Computed values

TiZr$_{3}$P$_{2}$Te$_{4}$ (Pm) by HSE06+D3(BJ) -> DOS near E$_{F}$ (about ±0.2 eV) 0.336 states/eV per atom
CoLaSi$_{3}$ (I4mm) by DFT (r2SCAN) -> E$_{f}$ -0.63 eV atom⁻¹
V4GaGe (P4/mmm), -1% biaxial strain in the (001) plane by hybrid DFT (HSE06) -> theoretical electronic band gap 0.00 eV
gallium oxide (R3m), -1.5% isotropic strain within the (0001) plane by DFT (r2SCAN) -> volume 10.1 Å³ per atom [expt.: unstrained Ga2O3 (C2/m): volume 10.44 Å³/atom (273 K, diffraction)]
WYN$_{3}$ (Pm) by EV93 -> harmonic average of the effective mass of holes over crystal directions 0.421 mₑ
brookite (titanium dioxide) by r2SCAN+D3(BJ)-ATM (remark: without LO-TO splitting) -> highest Γ-point phonon frequency 866 1/cm [expt.: TiO2 (rutile, P42/mnm): highest zone-centre phonon 826 cm⁻¹ (Raman-active B2g mode)]
bixbyite indium oxide (Ia-3), +3% isotropic strain within the (111) plane by DFT (PBEsol) -> elastic strain energy 16.55 meV atom⁻¹, average in-plane normal stress (+ tensile, − compressive) 6.518 GPa
Cu$_{2}$ScYO$_{2}$Se$_{2}$ (P4mm) by HSEsol -> theoretical E$_{g}$ (direct) 2.249 eV
Al$_{3}$CoTi$_{2}$ (R-3m) by optB88-vdW -> volume 14.8 Å³ per atom
NiBa$_{3}$O$_{4}$ (R-3c) by rigid-ion Morse (force field) -> volume 18.9 Å³ per atom
AuNa$_{4}$I$_{2}$Cl (P2/m) by MACE-MPA-0+D3(BJ) (machine-learned potential) -> arithmetic mean of the Voigt and Reuss shear moduli 10.25 GPa, Hill-averaged Young's modulus 26.26 GPa, polycrystalline Poisson's ratio ν (Hill average) 0.281, polycrystalline longitudinal elastic wave velocity v$_{l}$ 2.807 km s⁻¹, transverse sound velocity v$_{t}$ of the polycrystalline aggregate 1.550 km s⁻¹, Debye temperature from elastic constants 169.1 K
HgSnAs2 (I-42d) by vdW-DF3-opt2 -> volume 29.1 Å³ per atom